Computed values

At the r2SCAN+rVV10 level, LuHf2Nb3In2 (space group P4/mmm) shows an enthalpy of formation of -0.21 eV atom⁻¹. According to r2SCAN+D4, CdCl2-type CdBr2 (space group R-3m) has a density ρ of 5.14 g/cc and an energy above the convex hull of competing phases of -110 meV/atom. In the lab, it shows a density of 5.192 g/cm³ (C19). According to DFT-PBE, InSn3Te4 (space group Pm-3m) has an average volume per atom of 32.5 Å³/atom. At the DFT-r2SCAN level, SrLaPt2Sb2 (space group P6_3/mmc) shows an enthalpy of formation of -1.22 eV atom⁻¹. At the DFT-PBEsol level, Sr2Zn3 (space group Immm) shows an average volume per atom of 25.1 Å³/atom. According to r2SCAN+rVV10, harmonic, Tl2BaTe2 (space group P-3m1) (element: Ba) has a lowest zone-center optical phonon frequency (dispersion-corrected r2SCAN, negative if imaginary) of 35 1/cm, a highest Γ-point phonon frequency without LO-TO splitting (r2SCAN) of 112 1/cm, a r2SCAN minimum phonon frequency ω_min over cell-doubling modes (< 0 if imaginary) of 13 1/cm, a softest unstable phonon frequency calculated with the r2SCAN functional (negative, or 0 if there is none) of 0 1/cm, a max. phonon freq. (r2SCAN) of 137 1/cm and a centre of gravity of the r²SCAN vibrational density of states of 68 1/cm. At the DFT-r2SCAN level, BaZnAl2Si (space group I4mm) shows a density ρ of 4.39 g/cc, an energy above the convex hull of competing phases of 4 meV/atom, an energy of cohesion of 3.40 eV atom⁻¹ and a density of states at the Fermi level of 0.27 per eV per atom. At the DFT-r2SCAN level, C15 YFe2 shows an average volume per atom of 16.6 Å³/atom. According to DFT-r2SCAN, CaICl (space group P2_13) has a high-frequency dielectric constant ε∞ (r2SCAN) of 3.47. According to DFT-r2SCAN, CaHgOBr2 (space group P2_1/c) has a calculated smallest direct gap of 2.51 eV. At the DFT-r2SCAN level, SrPtGe (space group P213) shows a calculated electronic band gap of 0.00 eV. According to DFT-HSE06, Sc2VO4(AsO4) (space group I-4m2) has a calculated smallest direct gap of 4.78 eV. According to r2SCAN+rVV10, gamma-PtBi2 has a magnetization M of 0.00 μB/atom. At the DFT-r2SCAN level, BaNi2P2 (space group I4/mmm) shows a density ρ of 5.72 g/cc, an energy above the convex hull of competing phases of -5 meV/atom, an energy of cohesion of 4.51 eV atom⁻¹ and a density of states at the Fermi level of 0.66 per eV per atom. At the DFT-r2SCAN level, NaTaO3 (space group R-3) shows a density ρ of 6.53 g/cc, an energy above the convex hull of competing phases of 28 meV/atom and an energy of cohesion of 6.38 eV atom⁻¹. In the lab, NaTaO3 (perovskite type, Pnma) shows a density of 7.119 g/cm³ (X-ray cell volume). According to DFT-r2SCAN, Li2LaPd (space group Cmcm) has an enthalpy of formation of -0.34 eV atom⁻¹. According to DFT-r2SCAN, Li2O (space group P63mc) has an average volume per atom of 8.2 Å³/atom. Experiment gives Li2O (Fm-3m) a volume of 8.19 Å³/atom (diffraction). At the DFT-HSE06 level, Ba3Hf2SbO9 (space group P3m1) shows a calculated smallest direct gap of 3.33 eV. At the DFT-r2SCAN level, RbB5C (space group Pm) (gap: G0W0, wavelength: 1550, thickness: 500) shows a calculated Kane energy at the minimum direct band gap of 0.00 eV. According to DFT-r2SCAN, MgPd2Al (space group Fm-3m) has a flat-surface solar absorptance of 23 %, a Q_LSP (−ε′/ε″) at 633 nm of 2.55, a reflectance R at λ = 633 nm of 80 %, a T_vis (daylight, 10 nm thick film) of 60 %, a reflectance contrast between polarisations at 633 nm of 0 points and an intermediate-to-maximum principal plasma frequency ratio of 1. At the DFT-r2SCAN level, Y2Ir2In (space group Immm) shows a density ρ of 10.46 g/cc, an energy above the convex hull of competing phases of -23 meV/atom and a density of states at the Fermi level of 0.67 per eV per atom. At the DFT-r2SCAN level, Cs2AlH5 (space group I4mm) shows a density ρ of 2.97 g/cc, an energy above the convex hull of competing phases of 18 meV/atom and an energy of cohesion of 2.39 eV atom⁻¹. At the DFT-r2SCAN level, Rb2TiO3 (space group Cmcm) shows an ε_inf of 3.22, a frequency of the softest optical mode at the Brillouin-zone center of 74 1/cm and a highest zone-centre phonon wavenumber with the longitudinal-optical (LO) correction of 831 1/cm. At the DFT-HSE06 level, PdS (space group P42/mmc) shows a calculated electronic band gap of 0.98 eV. As measured, PdS (P42/m) has a band gap of 1.6 eV (approximate, n-type).